DFT results

PtPb [P63/mmc]; DFT-PBEsol; average DOS within approximately ±0.2 eV of the Fermi level: 0.472 states/eV per atom; average Fermi velocity: 8.188 10⁵ m/s
Cd3Hg3S3TeSe2 [P31m]; PET-OMAD-S+D3(BJ) (machine-learned potential); bulk modulus B_0: 57 GPa
Ta2WMoSi8 [Cmm2], (010) surface, 12.0 Å film; DFT-PBE; average DOS within approximately ±0.2 eV of the Fermi level: 0.464 states/eV per atom
Pd3Zn [P63/mmc], (0001) surface, 6.8 Å film; DFT (LDA); average DOS within approximately ±0.2 eV of the Fermi level: 1.176 states/eV per atom
HfZrPtS6, neutral hafnium vacancy in a sheet, 36-atom cell; HSE06@PBE; electron affinity: 6.51 eV
A-type Y2O3; DFT-PBE; calculated energy band gap: 4.17 eV; vs lab value: Y2O3 (Ia-3): band gap = 5.7 eV
LiAg2Cd, (110) film, about 9 Å thick, with Zn for the outermost Cd; rev-vdW-DF2; workfunction: 3.87 eV
delafossite CuInO2 [R-3m], (11-20) surface, 8.3 Å film; r2SCANh; calculated energy band gap: 1.18 eV
ordered Sn0.5Si2.5C (010) [Cm], 8.9 Å film; DFT-r2SCAN; average DOS within approximately ±0.2 eV of the Fermi level: 0.191 states/eV per atom
zinc-blende BN; DFT-PBE; volume: 6.0 A^3/atom; vs lab value: volume = 5.91 Å³/atom (diffraction)
GaSb [P4/mmm]; PBEsol+D3(BJ); average DOS within approximately ±0.2 eV of the Fermi level: 0.411 states/eV per atom
BeZnSeTe [P3m1], aluminum-for-beryllium substitution, 1 in 9; DFT-PBE; unit-cell parameter a: 4.051 Å; c-axis length: 6.656 Å; average of the 4 shortest interatomic distances from the doping site: 2.600 Å; change in cell volume per atom: 2.417 %
TaMo, (010) film, about 14 Å thick ({110} on the underlying cubic axes), with W for the outermost Ta; BLYP; workfunction: 4.24 eV
ZrTi3Co4Sb4 [P-43m]; DFT-PBEsol; polycrystalline longitudinal elastic wave velocity v_l: 5.802 km s⁻¹; transverse wave speed c_T in a polycrystalline solid: 3.236 km s⁻¹; Debye temperature from elastic constants: 418.1 K
FeCoAs2 [Pmn21], (010) surface, 15.6 Å film; DFT-PBEsol (remark: doubtful); average DOS within approximately ±0.2 eV of the Fermi level: 0.785 states/eV per atom
Sn2PbS3 (10-10) [P-3m1], 10.8 Å film; DFT-PBEsol (remark: doubtful: it includes the strain energy of another functional's geometry); surface energy per unit area: 0.51 J/m2